Computed values

formula, symmetry, system, theory, remark, result, measured
ordered In0.5Ga0.5P, P-4m2, lattice fixed to that of InGaAs2, MACE-MPA-0 (machine-learned potential), -, Hill shear modulus 29.45 GPa; Young's modulus (Voigt–Reuss–Hill average) 71.02 GPa; elastic constant C11 82.04 GPa; elastic constant C12 9.98 GPa; elastic constant C13 26.54 GPa; elastic constant C33 72.21 GPa, -
bismuth ruthenium oxide BiRuO3, R3c, -, MACE-MPA-0 (machine-learned potential), -, Hill shear modulus 36.33 GPa; Young's modulus (Voigt–Reuss–Hill average) 99.24 GPa; elastic constant C11 211.5 GPa; elastic constant C12 155.1 GPa; elastic constant C13 92.69 GPa; elastic constant C33 116.0 GPa, -
GaBAsSb, Pmm2, -, MACE-MPA-0 (machine-learned potential), doubtful: it relaxed to a cell whose proportions differ from the given one's by over 8%, Hill shear modulus 29.62 GPa; Young's modulus (Voigt–Reuss–Hill average) 78.16 GPa, -
Hf2Si2PI, P4mm, -, SevenNet-0 (machine-learned potential), doubtful: it relaxed to a cell whose proportions differ from the given one's by over 8%, Hill shear modulus 32.01 GPa; Young's modulus (Voigt–Reuss–Hill average) 81.29 GPa; elastic constant C11 175.3 GPa; elastic constant C12 93.24 GPa; elastic constant C13 30.97 GPa; elastic constant C33 40.46 GPa, -
ordered Sn0.5Ge2.5N4, Pm, -, PET-OMAD-S (machine-learned potential), -, Hill shear modulus 39.89 GPa; Young's modulus (Voigt–Reuss–Hill average) 109.0 GPa, -
intermetallic ScNbPb4, I422, -, PET-OMat-S (machine-learned potential), -, Hill shear modulus 25.21 GPa; Young's modulus (Voigt–Reuss–Hill average) 65.73 GPa; elastic constant C11 86.70 GPa; elastic constant C12 55.35 GPa; elastic constant C13 30.96 GPa; elastic constant C33 95.38 GPa, -
cubic Ag2O, -, -, SevenNet-0 (machine-learned potential), -, Hill shear modulus 3.66 GPa; Young's modulus (Voigt–Reuss–Hill average) 10.76 GPa; elastic constant C11 62.50 GPa; elastic constant C12 56.53 GPa; elastic constant C44 4.20 GPa; ν_VRH 0.469, -
ordered GaP0.5As0.25Sb0.25, Cm, -, PBEsol, -, Hill shear modulus 43.51 GPa; Young's modulus (Voigt–Reuss–Hill average) 108.2 GPa; ν_VRH 0.244; Vickers hardness HV from an empirical formula 6.569 GPa; longitudinal wave velocity of the polycrystalline aggregate 5.105 km s⁻¹, -
Al3P2As, Imm2, -, GFN1-xTB (tight binding), -, Hill shear modulus 35.36 GPa; Young's modulus (Voigt–Reuss–Hill average) 90.69 GPa, -
In2Al2PSbAs2, C2, -, PET-OMAD-S (machine-learned potential), -, Hill shear modulus 28.51 GPa; Young's modulus (Voigt–Reuss–Hill average) 73.66 GPa; ν_VRH 0.292; Vickers hardness HV from an empirical formula 4.305 GPa; longitudinal wave velocity of the polycrystalline aggregate 4.557 km s⁻¹; isotropic aggregate VS 2.470 km s⁻¹, -
NiO, F-43m, -, rigid-ion Morse (force field), -, Hill shear modulus 33.75 GPa; Young's modulus (Voigt–Reuss–Hill average) 93.88 GPa; elastic constant C11 160.4 GPa; elastic constant C12 135.0 GPa; elastic constant C44 63.27 GPa; ν_VRH 0.391, "NiO (Fm-3m): shear modulus 90.77 GPa (single crystal, 298 K), Young's modulus 220 GPa (298 K, fully dense); NiO (R-3m): Poisson's ratio 0.28 (single crystal, 298 K, Voigt-Reuss-Hill average of measured pseudocubic elastic constants)"
wurtzite AlSb, P63mc, -, LDA, -, Hill shear modulus 29.83 GPa; Young's modulus (Voigt–Reuss–Hill average) 76.11 GPa; elastic constant C11 100.6 GPa; elastic constant C12 39.11 GPa; elastic constant C13 28.31 GPa, "AlSb (F-43m): shear modulus 31.9 GPa, Young's modulus 83 GPa (polycrystal, 298 K)"
half-Heusler PtTiGe, -, -, PET-OMat-S+D3(BJ) (machine-learned potential), -, Hill shear modulus 49.22 GPa; Young's modulus (Voigt–Reuss–Hill average) 133.9 GPa; elastic constant C11 198.1 GPa; elastic constant C12 140.8 GPa; elastic constant C44 70.75 GPa; ν_VRH 0.360, -
B2 SiRu, -, -, PET-MAD-S 1.6 (machine-learned potential), -, Hill shear modulus 128.9 GPa; Young's modulus (Voigt–Reuss–Hill average) 325.4 GPa; elastic constant C11 436.4 GPa; elastic constant C12 124.2 GPa; elastic constant C44 113.4 GPa; ν_VRH 0.262, -
ordered Cd0.5Zn0.5Te, I-42d, -, PBE, -, Hill shear modulus 17.35 GPa; Young's modulus (Voigt–Reuss–Hill average) 45.42 GPa; elastic constant C11 54.85 GPa; elastic constant C12 32.53 GPa; elastic constant C13 32.17 GPa, -
Co2NiCu, P-6m2, -, EAM (force field), -, Hill shear modulus 65.94 GPa; Young's modulus (Voigt–Reuss–Hill average) 173.6 GPa; elastic constant C11 262.9 GPa; elastic constant C12 135.2 GPa; elastic constant C13 85.31 GPa; elastic constant C33 282.8 GPa, -